Calculated properties

* rock-salt TiC (Fm-3m), at 9 GPa: r2SCAN (remark: without LO-TO splitting) top zone-centre optical mode 540 cm⁻¹
* beta-cristobalite O$_2$Si (I$\bar{4}$2d), under biaxial strain of +2% in the (001) plane: PBEsol volume per atom 16 Å^3/atom; vs experimental value: unstrained O2Si (P3221): volume = 12.57 Å³/atom (diffraction)
* zinc telluride ZnTe, under biaxial strain of +1% in the (001) plane: LDA computed direct gap E$_g$,dir 1.192 eV; vs experimental value: unstrained ZnTe (F-43m): band gap = 2.26 eV (298 K)
* hafnium germanide Hf$_2$Ge (I4/mcm), under biaxial strain of +1.2% in the (001) plane: r2SCAN strain energy per atom 5.206 meV per atom, mean in-plane stress σ$_∥$ (positive = tensile) 3.605 GPa